Relaxed structures from a DFT study of interstitial P in Sb2Se3 (Pnma)

They can include metastable forms and reference structures, such as a clean host or a free molecule. Learned potentials proposed many of the starting structures, and made any amorphous part.

A periodic cell (PSb24Se36, charge -1), relaxed in r2SCAN+rVV10 with forces of up to 0.16 eV/Å left:
61
Lattice="0 0 -11.609 0 -11.9659 0 -12.0115 0 0" pbc="T T T"
Sb -4.294 -8.9 -11.089
Sb -4.151 -4.856 -11.085
Sb -4.193 -0.85 -11.132
Se -10.549 -9.198 -10.963
Se -10.46 -1.143 -10.986
Se -10.491 -5.144 -10.949
Se -6.625 -8.908 -9.96
Se -6.496 -4.831 -9.957
Se -6.515 -0.891 -9.96
Sb -11.727 -11.165 -9.63
Sb -11.697 -7.145 -9.629
Sb -11.642 -3.118 -9.592
Se -3.38 -10.869 -9.316
Se -3.393 -6.925 -9.297
Se -3.338 -2.965 -9.314
Se -9.544 -11.106 -8.053
Se -9.52 -7.126 -8.052
Se -9.486 -3.103 -8.035
Sb -5.614 -10.9 -7.812
Sb -5.574 -6.94 -7.769
Sb -5.56 -2.947 -7.795
Se -0.665 -9.102 -7.297
Se -0.653 -5.082 -7.319
Se -0.651 -1.126 -7.253
Se -4.457 -8.915 -6.401
Se -4.39 -0.945 -6.417
Se -4.447 -4.912 -6.343
Sb -10.3 -9.114 -6.242
Sb -10.298 -5.143 -6.235
Sb -10.268 -1.11 -6.226
Sb -1.789 -11.064 -5.359
Sb -1.872 -7.092 -5.412
Sb -1.743 -3.095 -5.368
Se -7.437 -11.13 -5.314
Se -7.531 -3.043 -5.157
Se -7.549 -6.966 -5.11
Se -11.488 -7.097 -4.404
Se -11.406 -11.063 -4.316
Se -11.367 -3.128 -4.299
Sb -6.246 -1.067 -3.953
Sb -6.46 -9.027 -3.765
Sb -6.353 -5.024 -3.743
Se -2.529 -9.057 -3.555
Se -2.502 -5.103 -3.548
Se -2.493 -1.103 -3.547
P -8.727 -9.647 -2.717
Se -8.423 -1.021 -2.234
Se -9.464 -7.625 -2.067
Se -8.457 -4.688 -2.052
Sb -0.317 -9.061 -1.959
Sb -0.32 -5.09 -2.02
Sb -0.329 -1.078 -1.981
Se -5.539 -7.06 -1.528
Se -5.307 -10.933 -1.441
Se -5.231 -2.914 -1.389
Se -1.559 -11.1 -0.63
Sb -7.8 -10.904 -0.624
Se -1.512 -7.069 -0.631
Se -1.491 -3.095 -0.646
Sb -7.597 -2.791 -0.31
Sb -7.784 -6.685 -0.225

A periodic cell (PSb24Se36, charge +3), relaxed in r2SCAN+rVV10 with forces of up to 0.14 eV/Å left:
61
Lattice="0 0 -11.609 0 -11.9659 0 -12.0115 0 0" pbc="T T T"
Sb -4.289 -0.989 -11.269
Sb -4.263 -8.926 -11.224
Sb -4.233 -5.058 -11.197
Se -10.464 -9.011 -11.005
Se -10.485 -4.998 -10.969
Se -10.483 -1.02 -10.917
Se -6.649 -8.987 -10.167
Se -6.657 -1.017 -10.161
Se -6.621 -4.97 -10.104
Sb -11.665 -6.999 -9.724
Se -3.473 -10.954 -9.456
Sb -11.668 -10.92 -9.513
Sb -11.688 -3.087 -9.462
Se -3.474 -6.998 -9.418
Se -3.471 -2.992 -9.416
Se -9.537 -7.017 -8.067
Sb -5.729 -3.178 -8.073
Se -9.487 -10.987 -8.037
Sb -5.679 -10.869 -7.972
Se -9.484 -2.978 -8.046
Sb -5.687 -6.995 -7.78
Se -0.611 -5.007 -7.356
Se -0.627 -8.984 -7.269
Se -0.62 -0.975 -7.288
Se -4.257 -0.97 -6.73
Se -4.464 -8.961 -6.501
Se -4.501 -4.999 -6.516
Sb -10.197 -8.965 -6.229
Sb -10.26 -5.021 -6.229
Sb -10.259 -1.022 -6.176
Sb -1.559 -10.767 -5.464
Sb -1.731 -3.073 -5.48
Se -7.52 -7.036 -5.254
Se -7.503 -11.027 -5.225
Sb -1.765 -6.943 -5.248
Se -7.442 -2.948 -5.24
P -4.18 -0.126 -4.654
Se -11.398 -3 -4.361
Se -11.301 -10.978 -4.286
Se -11.336 -6.965 -4.326
Sb -6.297 -9.038 -3.94
Sb -6.336 -5.003 -3.929
Sb -6.538 -1.02 -3.66
Se -2.45 -8.939 -3.552
Se -2.492 -4.98 -3.557
Se -2.736 -1.324 -3.495
Se -8.561 -4.991 -2.367
Se -8.523 -8.992 -2.34
Se -8.697 -1.015 -2.195
Sb -0.286 -4.917 -1.995
Sb -0.265 -8.948 -1.945
Se -5.442 -11.022 -1.571
Se -5.426 -2.945 -1.646
Se -5.358 -6.941 -1.524
Sb -0.053 -0.936 -1.511
Sb -7.815 -7.007 -0.658
Se -1.488 -6.924 -0.659
Se -1.54 -2.92 -0.658
Se -1.537 -10.922 -0.625
Sb -7.777 -3.031 -0.5
Sb -7.776 -10.934 -0.401

A periodic cell (PSb48Se72, charge +3), relaxed in r2SCAN+rVV10:
121
Lattice="0 11.9659 11.609 0 11.9659 -11.609 -12.0115 0 11.609" pbc="T T T"
Se -0.688 11.015 -7.276
Se -0.663 14.991 -7.207
Sb -1.787 8.864 -5.471
Sb -1.588 13.191 -5.465
P -4.225 11.828 -4.578
Se -2.534 6.925 -3.58
Sb -6.598 10.968 -3.589
Se -2.501 15.03 -3.526
Se -2.841 10.577 -3.423
Se -8.743 10.994 -2.148
Sb -0.334 2.985 -1.969
Sb -0.339 6.995 -2.017
Sb -0.319 14.963 -1.944
Sb -0.333 18.973 -1.902
Se -5.48 9.068 -1.64
Sb -0.019 10.978 -1.474
Se -5.465 12.937 -1.527
Se -5.358 16.989 -1.44
Se -1.557 12.952 -0.65
Se -1.52 5.005 -0.641
Se -1.543 8.996 -0.648
Se -1.53 16.966 -0.602
Se -1.559 20.971 -0.592
Sb -7.802 8.948 -0.422
Sb -7.768 12.992 -0.313
Sb -4.286 10.993 0.437
Sb -4.248 18.896 0.418
Sb -4.241 6.969 0.499
Sb -4.251 14.971 0.49
Se -10.483 10.992 0.666
Se -6.663 7.024 1.438
Se -6.69 10.957 1.463
Se -6.664 14.933 1.475
Se -6.599 18.934 1.611
Sb -11.667 12.971 1.987
Se -3.492 5.051 2.24
Se -3.494 9 2.252
Se -3.496 12.927 2.253
Se -3.484 16.879 2.262
Se -3.472 20.937 2.263
Se -9.52 9.002 3.585
Se -9.514 12.985 3.589
Se -9.538 16.905 3.569
Sb -5.746 20.699 3.553
Sb -5.66 8.989 3.845
Sb -5.674 5.06 3.857
Sb -5.667 12.94 3.852
Sb -5.669 16.849 3.88
Se -0.605 14.938 4.247
Se -0.617 6.993 4.286
Se -0.604 10.966 4.325
Se -0.657 18.927 4.304
Se -4.322 22.974 4.964
Se -4.491 3.063 5.145
Se -4.52 18.873 5.13
Se -4.458 7.025 5.201
Se -4.463 10.961 5.198
Se -4.445 14.882 5.208
Sb -10.291 7.024 5.394
Sb -10.31 10.982 5.401
Sb -10.219 14.965 5.409
Sb -10.269 18.916 5.39
Sb -1.728 9 6.263
Sb -1.735 12.964 6.276
Sb -1.773 16.921 6.302
Se -7.554 1.013 6.44
Se -7.535 5 6.406
Sb -1.781 5.081 6.408
Se -7.551 8.979 6.428
Se -7.541 12.931 6.44
Se -7.54 16.914 6.42
Se -7.465 20.99 6.426
Se -11.376 4.963 7.288
Se -11.467 8.995 7.268
Se -11.354 17.007 7.332
Se -11.345 12.972 7.352
Sb -6.341 2.968 7.732
Sb -6.321 10.948 7.742
Sb -6.356 6.98 7.758
Sb -6.353 14.941 7.792
Sb -6.356 18.96 7.771
Se -2.532 7.052 8.131
Se -2.528 10.98 8.057
Se -2.531 14.942 8.083
Se -8.527 3.021 9.338
Se -8.548 6.993 9.326
Se -8.557 18.925 9.323
Se -8.494 10.965 9.368
Se -8.538 14.94 9.353
Sb -0.373 10.979 9.643
Se -5.355 12.966 10.149
Se -5.376 16.962 10.103
Se -5.344 8.958 10.16
Se -1.546 12.975 10.993
Sb -7.808 4.939 11.055
Sb -7.763 8.996 11.122
Sb -7.781 16.985 11.101
Sb -7.749 12.985 11.184
Sb -4.267 10.97 12.03
Sb -4.272 14.988 11.993
Se -10.469 2.978 12.206
Se -10.483 18.996 12.242
Se -10.485 6.97 12.265
Se -10.471 10.952 12.325
Se -10.497 14.971 12.27
Se -6.636 10.967 13.133
Se -6.626 14.976 13.129
Sb -11.663 4.985 13.508
Sb -11.656 16.984 13.595
Sb -11.679 20.967 13.623
Sb -11.689 8.887 13.785
Se -3.474 13.014 13.829
Sb -11.692 13.07 13.759
Se -9.46 8.986 15.178
Se -9.467 12.946 15.166
Se -9.491 17 15.17
Sb -5.687 13.102 15.27
Sb -10.247 10.972 17.038
Sb -10.244 14.999 16.952
Se -11.352 8.985 18.91
Se -11.356 12.969 18.907

A periodic cell (PSb24Se36, charge +3), relaxed in r2SCAN+rVV10 with forces of up to 0.14 eV/Å left:
61
Lattice="0 0 -11.609 0 -11.9659 0 -12.0115 0 0" pbc="T T T"
Sb -4.356 -8.991 -11.187
Sb -4.271 -1.039 -11.224
Sb -4.224 -4.991 -11.144
Se -10.502 -8.918 -11.002
Se -10.384 -4.978 -11.01
Se -10.582 -1.008 -10.805
Sb -0.854 -9.827 -10.104
Se -6.685 -8.97 -10.089
Se -6.621 -5.014 -10.132
Se -6.631 -1.031 -10.138
Sb -11.578 -6.889 -9.661
Sb -11.751 -3.15 -9.625
Se -3.493 -11.034 -9.389
Se -3.426 -6.991 -9.375
Se -3.427 -3.01 -9.386
P -11.31 -11.685 -9.113
Se -9.488 -10.985 -8.06
Se -9.49 -3.061 -8.076
Se -9.474 -7.014 -8.027
Sb -5.58 -6.958 -7.806
Sb -5.591 -2.969 -7.793
Sb -5.644 -10.951 -7.634
Se -0.482 -0.904 -7.56
Se -0.625 -4.951 -7.251
Se -0.645 -8.998 -7.137
Se -4.419 -8.951 -6.4
Se -4.45 -4.948 -6.406
Se -4.412 -0.985 -6.399
Sb -10.184 -5.021 -6.314
Sb -10.134 -1.156 -6.171
Sb -10.276 -8.916 -6.081
Sb -1.75 -6.952 -5.412
Se -7.546 -11.024 -5.263
Sb -1.777 -10.887 -5.272
Se -7.542 -7.032 -5.211
Sb -1.798 -3.056 -5.235
Se -7.561 -2.994 -5.219
Se -11.362 -11.02 -4.286
Se -11.354 -6.976 -4.332
Se -11.348 -2.931 -4.332
Sb -6.416 -8.995 -3.797
Sb -6.421 -5.036 -3.812
Sb -6.416 -1.046 -3.816
Se -2.477 -8.946 -3.556
Se -2.454 -4.947 -3.515
Se -2.489 -1.003 -3.437
Se -8.593 -9.022 -2.257
Se -8.581 -5.001 -2.268
Se -8.581 -1.007 -2.232
Sb -0.2 -8.863 -2.121
Sb -0.22 -1.066 -2.124
Sb -0.239 -4.952 -1.88
Se -5.386 -7.014 -1.591
Se -5.394 -10.979 -1.489
Se -5.36 -3.02 -1.54
Se -1.523 -10.91 -0.81
Se -1.51 -6.94 -0.712
Se -1.436 -2.988 -0.591
Sb -7.747 -6.999 -0.486
Sb -7.764 -11.007 -0.422
Sb -7.703 -3.027 -0.427

A periodic cell (PSb24Se36, charge +3), relaxed in r2SCAN+rVV10 with forces of up to 0.11 eV/Å left:
61
Lattice="0 0 -11.609 0 -11.9659 0 -12.0115 0 0" pbc="T T T"
Sb -4.241 -8.835 -11.283
Sb -4.406 -0.967 -11.289
Sb -4.2 -4.913 -11.133
Se -10.433 -9.144 -10.961
Se -10.487 -5.114 -10.895
Se -10.413 -0.819 -10.947
Se -6.587 -8.928 -10.179
Se -6.611 -4.933 -10.13
Se -6.691 -0.93 -10.113
Sb -1.253 -0.074 -9.948
P -10.891 -10.947 -9.73
Sb -11.706 -7.082 -9.48
Se -3.479 -10.767 -9.351
Se -3.422 -6.922 -9.392
Sb -11.639 -3.206 -9.449
Se -3.444 -2.927 -9.39
Se -9.478 -10.975 -8.003
Se -9.466 -7.062 -8.04
Se -9.438 -3 -8.024
Sb -5.598 -6.918 -7.818
Sb -5.61 -2.922 -7.82
Sb -5.729 -10.895 -7.474
Se -0.553 -5.022 -7.428
Se -0.647 -8.997 -7.246
Se -0.664 -1.047 -7.212
Se -4.457 -4.913 -6.447
Se -4.418 -0.928 -6.407
Se -4.439 -8.866 -6.348
Sb -10.171 -5.033 -6.308
Sb -10.315 -8.915 -6.118
Sb -10.294 -1.084 -6.13
Sb -1.749 -10.979 -5.404
Sb -1.761 -7.028 -5.308
Sb -1.803 -3.069 -5.272
Se -7.526 -10.957 -5.228
Se -7.539 -6.947 -5.213
Se -7.552 -2.969 -5.228
Se -11.355 -3.034 -4.35
Se -11.387 -10.989 -4.299
Se -11.35 -6.974 -4.306
Sb -6.394 -4.954 -3.883
Sb -6.383 -8.891 -3.776
Sb -6.395 -1.012 -3.788
Se -2.497 -1.044 -3.567
Se -2.465 -8.963 -3.525
Se -2.441 -5.008 -3.466
Se -8.573 -8.927 -2.273
Se -8.573 -0.941 -2.268
Se -8.527 -4.936 -2.246
Sb -0.275 -1.015 -2.136
Sb -0.256 -8.858 -2.045
Sb -0.25 -4.945 -1.857
Se -5.343 -10.926 -1.568
Se -5.348 -6.918 -1.557
Se -5.369 -2.918 -1.496
Se -1.581 -10.957 -0.813
Se -1.457 -6.961 -0.603
Se -1.419 -2.917 -0.598
Sb -7.726 -10.914 -0.475
Sb -7.703 -6.945 -0.435
Sb -7.762 -2.976 -0.442

A periodic cell (PSb24Se36, charge +3), relaxed in r2SCAN+rVV10:
61
Lattice="0 0 -11.609 0 -11.9659 0 -12.0115 0 0" pbc="T T T"
Se -10.488 -5.055 -11.052
Sb -4.284 -4.918 -11.114
Sb -4.308 -0.999 -11.128
Se -10.43 -9.014 -10.95
Se -10.477 -1.016 -11.05
P -4.477 -8.937 -10.192
Se -6.666 -4.991 -10.066
Se -6.675 -0.962 -10.051
Se -6.688 -8.951 -9.934
Sb -11.641 -3.032 -9.738
Sb -11.644 -11.003 -9.632
Sb -11.644 -7.02 -9.615
Se -3.495 -2.973 -9.319
Se -3.574 -10.755 -9.182
Se -3.564 -7.127 -9.182
Se -9.488 -11.001 -8.057
Se -9.485 -6.979 -8.056
Se -9.484 -3.008 -8.143
Sb -5.712 -2.95 -7.792
Sb -5.834 -10.941 -7.534
Sb -5.844 -6.918 -7.529
Se -0.606 -8.972 -7.346
Se -0.65 -4.941 -7.331
Se -0.643 -1.045 -7.331
Se -4.502 -4.926 -6.415
Se -4.489 -0.961 -6.434
Se -4.605 -8.913 -6.261
Sb -10.259 -4.981 -6.325
Sb -10.249 -1.041 -6.336
Sb -10.273 -9 -6.236
Sb -1.686 -11.033 -5.513
Sb -1.695 -6.903 -5.503
Sb -1.77 -2.979 -5.351
Se -7.614 -2.995 -5.152
Se -7.588 -11.038 -5.125
Se -7.595 -6.95 -5.126
Se -11.349 -10.992 -4.39
Se -11.353 -6.963 -4.387
Se -11.414 -3 -4.271
Sb -6.357 -4.943 -3.86
Sb -6.419 -8.987 -3.815
Sb -6.352 -1.053 -3.84
Se -2.359 -8.97 -3.721
Se -2.542 -5.01 -3.611
Se -2.545 -0.947 -3.617
Se -8.599 -8.966 -2.235
Se -8.498 -4.961 -2.196
Se -8.501 -0.999 -2.2
Sb -0.195 -8.954 -2.097
Sb -0.377 -4.91 -2.091
Sb -0.383 -1.008 -2.079
Se -5.41 -6.877 -1.554
Se -5.417 -11.028 -1.52
Se -5.306 -2.966 -1.331
Sb -3.683 -8.935 -1.1
Se -1.48 -10.876 -0.657
Se -1.485 -7.017 -0.659
Se -1.56 -2.958 -0.672
Sb -7.84 -10.992 -0.434
Sb -7.816 -6.963 -0.429
Sb -7.758 -3 -0.301

A periodic cell (PSb24Se36, charge +3), relaxed in HSE06 with forces of up to 0.10 eV/Å left:
61
Lattice="0 0 -11.609 0 -11.9659 0 -12.0115 0 0" pbc="T T T"
Sb -4.281 -0.97 -11.18
Sb -4.251 -8.94 -11.089
Sb -4.255 -4.978 -11.106
Se -10.63 -1.061 -11.14
Se -10.515 -9.011 -10.954
Se -10.521 -5.046 -10.968
Se -6.62 -8.934 -10.077
Se -6.618 -5.023 -10.083
Se -6.586 -0.997 -10.053
Sb -11.849 -11.007 -9.876
Sb -11.861 -3.048 -9.881
Sb -11.727 -7.022 -9.614
Se -3.456 -10.932 -9.373
Se -3.44 -3.011 -9.378
Se -3.454 -6.972 -9.313
Se -9.648 -11.201 -8.21
Se -9.651 -2.853 -8.217
Se -9.56 -7.004 -8.078
Sb -5.57 -10.945 -7.78
Sb -5.556 -2.957 -7.797
Sb -5.562 -6.95 -7.699
Se -0.695 -1.014 -7.455
Se -0.654 -9.009 -7.332
Se -0.649 -4.972 -7.318
P -10.514 -1.046 -7.197
Se -4.473 -8.963 -6.364
Se -4.473 -4.932 -6.359
Se -4.415 -0.966 -6.445
Sb -10.327 -8.956 -6.271
Sb -10.305 -5.078 -6.286
Sb -1.738 -6.963 -5.527
Sb -1.809 -10.938 -5.374
Sb -1.793 -3 -5.39
Se -7.493 -11.061 -5.143
Se -7.556 -7.016 -5.132
Se -7.485 -2.941 -5.138
Sb -9.706 -1.032 -4.707
Se -11.327 -7.006 -4.503
Se -11.425 -10.904 -4.303
Se -11.419 -3.079 -4.297
Sb -6.455 -8.973 -3.72
Sb -6.448 -5.055 -3.696
Sb -6.274 -1.015 -3.691
Se -2.44 -8.955 -3.64
Se -2.419 -5 -3.647
Se -2.542 -0.996 -3.607
Se -8.565 -9.015 -2.151
Se -8.569 -4.96 -2.152
Se -8.393 -0.999 -2.063
Sb -0.359 -8.923 -1.981
Sb -0.348 -5.027 -1.958
Sb -0.422 -0.983 -2.009
Se -5.427 -6.974 -1.537
Se -5.365 -10.943 -1.412
Se -5.369 -3.015 -1.42
Se -1.578 -10.9 -0.703
Se -1.602 -6.969 -0.682
Se -1.573 -3.024 -0.708
Sb -7.751 -6.989 -0.435
Sb -7.681 -10.906 -0.278
Sb -7.684 -3.064 -0.289

A periodic cell (PSb24Se36, charge +2, net moment 1 μB), relaxed in HSE06:
61
Lattice="0 0 -11.609 0 -11.9659 0 -12.0115 0 0" pbc="T T T"
Sb -4.27 -0.976 -11.285
Sb -4.442 -8.797 -11.221
Se -10.525 -9.052 -10.968
Se -10.504 -5.067 -10.997
Sb -4.25 -4.903 -11.035
Se -10.54 -1.04 -10.989
P -1.666 -10.025 -10.495
Se -6.742 -8.904 -10.089
Se -6.65 -4.909 -10.091
Se -6.576 -0.923 -10.148
Sb -11.716 -7.077 -9.709
Sb -11.664 -3.042 -9.692
Se -3.419 -10.997 -9.468
Sb -11.46 -11.047 -9.394
Se -3.518 -6.914 -9.355
Se -3.473 -2.907 -9.377
Se -9.547 -7.016 -8.089
Se -9.51 -3.032 -8.093
Se -9.257 -11.002 -7.888
Sb -5.613 -2.86 -7.781
Sb -5.645 -6.874 -7.747
Se -0.528 -9.061 -7.333
Se -0.632 -4.959 -7.258
Se -0.554 -1.001 -7.334
Sb -5.952 -10.839 -7.23
Se -4.458 -8.854 -6.393
Sb -10.216 -5.053 -6.395
Se -4.487 -4.866 -6.439
Se -4.437 -0.856 -6.436
Sb -10.218 -8.998 -6.198
Sb -10.224 -1.077 -6.238
Sb -1.667 -10.989 -5.439
Sb -1.735 -6.953 -5.389
Sb -1.724 -3.067 -5.385
Se -7.553 -6.953 -5.155
Se -7.516 -2.938 -5.143
Se -7.499 -10.929 -5.034
Se -11.34 -10.994 -4.335
Se -11.388 -7.012 -4.346
Se -11.391 -2.986 -4.274
Sb -6.453 -4.949 -3.811
Se -2.472 -8.964 -3.655
Sb -6.379 -8.821 -3.652
Se -2.457 -5.012 -3.607
Sb -6.343 -1.072 -3.629
Se -2.47 -0.987 -3.594
Se -8.547 -8.928 -2.182
Sb -0.316 -8.863 -2.176
Se -8.546 -4.933 -2.202
Sb -0.267 -1.197 -2.216
Se -8.525 -0.935 -2.2
Sb -0.31 -5.015 -1.967
Se -5.414 -10.895 -1.462
Se -5.428 -6.918 -1.458
Se -5.418 -2.963 -1.512
Se -1.727 -10.903 -0.935
Se -1.515 -6.973 -0.696
Se -1.494 -3.022 -0.714
Sb -7.8 -6.916 -0.379
Sb -7.752 -2.933 -0.388
Sb -7.742 -10.917 -0.332

A periodic cell (PSb24Se36, charge +1), relaxed in HSE06:
61
Lattice="0 0 -11.609 0 -11.9659 0 -12.0115 0 0" pbc="T T T"
Sb -4.289 -8.968 -11.193
Sb -4.227 -5 -11.171
Sb -4.246 -1.014 -11.217
Se -10.309 -1.039 -11.116
Se -10.391 -8.782 -10.984
Se -10.352 -4.946 -10.94
Sb -0.595 -9.925 -10.175
Se -6.591 -1.024 -10.166
Se -6.622 -8.994 -10.12
Se -6.595 -4.988 -10.144
Sb -11.624 -6.84 -9.715
Sb -11.592 -2.941 -9.738
Se -3.493 -11.008 -9.412
Se -3.471 -6.984 -9.389
Se -3.43 -2.997 -9.412
P -11.339 -0.046 -9.354
Se -9.696 -11.164 -8.072
Se -9.548 -6.966 -7.987
Se -9.55 -2.898 -7.98
Sb -5.592 -6.956 -7.813
Sb -5.547 -2.977 -7.823
Sb -5.598 -10.946 -7.737
Se -0.665 -4.888 -7.25
Se -0.728 -9.037 -7.146
Se -0.776 -1.017 -6.938
Se -4.443 -8.943 -6.443
Se -4.448 -4.968 -6.444
Se -4.418 -0.976 -6.43
Sb -10.272 -4.948 -6.344
Sb -10.387 -8.881 -6.174
Sb -10.341 -1.039 -6.073
Sb -1.791 -10.992 -5.281
Sb -1.778 -6.945 -5.338
Sb -1.79 -2.984 -5.269
Se -7.524 -11.019 -5.234
Se -7.533 -7.029 -5.194
Se -7.511 -3.039 -5.188
Se -11.359 -6.998 -4.378
Se -11.442 -10.931 -4.193
Se -11.433 -3.04 -4.192
Sb -6.378 -1.044 -3.856
Sb -6.417 -9.013 -3.837
Sb -6.389 -5.039 -3.826
Se -2.526 -8.853 -3.508
Se -2.479 -5.066 -3.456
Se -2.522 -1.005 -3.431
Se -8.486 -1.006 -2.257
Se -8.525 -9 -2.238
Se -8.504 -5.016 -2.246
Sb -0.242 -1.101 -2.159
Sb -0.323 -8.837 -2.126
Sb -0.354 -4.996 -1.927
Se -5.345 -10.976 -1.5
Se -5.346 -7.008 -1.519
Se -5.318 -3.009 -1.543
Se -1.497 -10.924 -0.815
Se -1.432 -2.994 -0.616
Sb -7.696 -11.01 -0.457
Sb -7.699 -7 -0.479
Se -1.482 -6.964 -0.52
Sb -7.644 -3.027 -0.461

A periodic cell (PSb24Se36, net moment 1 μB), relaxed in HSE06:
61
Lattice="0 0 -11.609 0 -11.9659 0 -12.0115 0 0" pbc="T T T"
Sb -4.259 -8.91 -11.011
Sb -4.25 -4.941 -11.042
Sb -4.26 -0.968 -10.986
Se -10.541 -9.009 -10.936
Se -10.511 -5.03 -10.937
Se -10.539 -1.057 -10.944
Se -6.633 -4.975 -10.055
Se -6.611 -8.922 -9.925
Se -6.607 -1.002 -9.907
Sb -11.685 -11.013 -9.605
Sb -11.686 -7 -9.585
Sb -11.694 -3.054 -9.601
Se -3.432 -10.935 -9.223
Se -3.466 -6.869 -9.201
Se -3.472 -3.048 -9.202
Se -9.532 -7.026 -8.05
Se -9.55 -2.996 -8.054
Se -9.551 -10.998 -8.042
Sb -5.633 -10.936 -7.77
Sb -5.636 -6.917 -7.705
Sb -5.65 -2.979 -7.715
Se -0.644 -8.991 -7.273
Se -0.624 -4.986 -7.319
Se -0.65 -0.996 -7.261
Se -4.523 -0.973 -6.352
Sb -10.29 -9.006 -6.261
Se -4.531 -8.917 -6.325
Sb -10.279 -5.02 -6.254
Se -4.535 -4.942 -6.258
Sb -10.294 -1.045 -6.252
Sb -1.692 -10.962 -5.371
Sb -1.707 -3.026 -5.365
Sb -1.698 -6.939 -5.347
Se -7.606 -11.002 -5.185
Se -7.718 -3.123 -5.16
Se -7.708 -6.901 -5.15
Se -11.366 -10.981 -4.313
Se -11.341 -6.97 -4.342
Se -11.349 -3.031 -4.342
Sb -6.434 -8.964 -3.929
Sb -6.424 -1.057 -3.917
Sb -6.46 -5.001 -3.841
Se -2.413 -8.9 -3.591
Se -2.475 -4.985 -3.554
Se -2.425 -1.062 -3.606
Se -4.787 -10.969 -2.744
Se -8.464 -9.042 -2.131
Se -8.514 -4.986 -2.094
Se -8.47 -0.946 -2.139
Sb -0.335 -8.93 -1.952
Sb -0.367 -4.963 -1.96
Sb -0.345 -0.986 -1.968
Se -5.343 -7.035 -1.385
Se -5.338 -2.912 -1.374
P -5.482 -10.934 -0.707
Se -1.534 -10.94 -0.661
Se -1.537 -6.949 -0.621
Se -1.541 -2.968 -0.634
Sb -7.697 -7.003 -0.353
Sb -7.699 -3.016 -0.366
Sb -7.987 -10.999 -0.323

A periodic cell (PSb24Se36, charge -1), relaxed in HSE06:
61
Lattice="0 0 -11.609 0 -11.9659 0 -12.0115 0 0" pbc="T T T"
Sb -4.284 -8.911 -11.071
Sb -4.299 -0.908 -11.074
Sb -4.222 -4.93 -10.957
Se -10.555 -9.009 -10.933
Se -10.53 -5.027 -10.922
Se -10.562 -1.055 -10.938
Se -6.626 -4.97 -10.02
Se -6.595 -8.904 -9.894
Se -6.597 -1.028 -9.892
Sb -11.699 -11.009 -9.601
Sb -11.7 -7.001 -9.572
Sb -11.727 -3.057 -9.587
Se -3.431 -10.936 -9.243
Se -3.445 -6.867 -9.174
Se -3.443 -3.045 -9.171
Se -9.531 -7.032 -8.061
Se -9.566 -2.982 -8.068
Se -9.558 -10.995 -8.047
Sb -5.607 -10.939 -7.776
Sb -5.616 -6.928 -7.689
Sb -5.623 -2.986 -7.728
Se -0.642 -8.992 -7.265
Se -0.618 -4.982 -7.331
Se -0.656 -0.992 -7.26
Sb -10.28 -8.998 -6.265
Se -4.509 -8.946 -6.315
Sb -10.256 -5.009 -6.253
Sb -10.293 -1.047 -6.256
Se -4.524 -0.972 -6.333
Se -4.55 -4.953 -6.211
Sb -1.693 -10.961 -5.359
Sb -1.706 -3.029 -5.377
Sb -1.694 -6.931 -5.348
Se -7.608 -11.01 -5.175
Se -7.745 -6.906 -5.201
Se -7.786 -3.142 -5.19
Se -11.339 -3.035 -4.362
Se -11.362 -10.975 -4.306
Se -11.333 -6.965 -4.347
Sb -6.408 -8.976 -3.92
Sb -6.511 -5.01 -3.911
Sb -6.408 -1.07 -3.906
Se -2.403 -8.89 -3.588
Se -2.462 -4.982 -3.553
Se -2.404 -1.076 -3.611
Se -4.805 -11.012 -2.794
Se -8.469 -9.05 -2.11
Se -8.534 -5.002 -2.08
Se -8.459 -0.929 -2.111
Sb -0.322 -8.919 -1.964
Sb -0.353 -4.956 -1.957
Sb -0.331 -0.987 -1.965
Se -5.344 -7.024 -1.372
Se -5.348 -2.921 -1.374
P -5.479 -10.909 -0.716
Se -1.531 -10.939 -0.68
Se -1.534 -6.94 -0.632
Se -1.542 -2.967 -0.642
Sb -7.702 -7.008 -0.365
Sb -7.694 -3.022 -0.358
Sb -7.967 -10.991 -0.294

A periodic cell (PSb24Se36, charge -2, net moment 1 μB), relaxed in HSE06:
61
Lattice="0 0 -11.609 0 -11.9659 0 -12.0115 0 0" pbc="T T T"
Se -10.176 -2.057 -11.517
Sb -4.31 -8.98 -11.25
Sb -4.209 -5.048 -11.179
Sb -4.198 -0.986 -11.203
Se -10.429 -8.853 -10.997
Se -10.401 -5.138 -11.024
Se -6.575 -1.033 -10.185
Se -6.632 -8.984 -10.109
Se -6.576 -5.013 -10.118
Sb -11.653 -6.967 -9.77
Sb -11.769 -11.359 -9.637
Sb -11.859 -2.463 -9.573
Se -3.477 -10.973 -9.41
Se -3.455 -6.989 -9.373
Se -3.458 -2.993 -9.396
Se -9.643 -11.071 -8.041
Se -9.581 -6.909 -7.962
Se -9.668 -2.796 -7.96
Sb -5.591 -10.932 -7.825
Sb -5.58 -6.95 -7.829
Sb -5.574 -2.974 -7.815
Se -0.734 -8.924 -7.147
Se -0.718 -4.871 -7.133
Se -0.747 -0.905 -6.92
Se -4.443 -8.958 -6.467
Se -4.414 -0.963 -6.489
Se -4.442 -4.952 -6.448
Sb -10.363 -8.865 -6.264
Sb -10.35 -4.892 -6.228
Sb -10.299 -0.932 -6.135
Se -7.45 -11.026 -5.164
Sb -1.78 -10.776 -5.23
Se -7.49 -7.05 -5.161
Sb -1.726 -6.837 -5.231
Sb -1.764 -2.95 -5.209
Se -7.447 -3.035 -5.143
Se -11.328 -6.933 -4.285
Se -11.47 -10.841 -4.099
Se -11.42 -2.936 -4.149
Sb -6.203 -1.043 -3.896
Sb -6.356 -9.013 -3.779
Sb -6.329 -5.069 -3.793
Se -2.628 -0.911 -3.507
Se -2.503 -8.789 -3.408
Se -2.438 -4.954 -3.384
Se -8.476 -5.011 -2.252
Se -8.314 -1.021 -2.288
Se -8.516 -9.013 -2.231
Sb -0.435 -0.816 -2.097
Sb -0.323 -8.855 -1.86
Sb -0.249 -4.874 -1.744
Se -5.084 -3.029 -1.625
Se -5.24 -10.957 -1.522
Se -5.395 -6.994 -1.471
Se -1.591 -10.832 -0.618
Sb -7.695 -11.017 -0.494
Se -1.53 -6.863 -0.493
Sb -7.438 -3.034 -0.544
Se -1.495 -2.851 -0.528
Sb -7.851 -6.997 -0.408
P -10.42 -11.8 -0.126
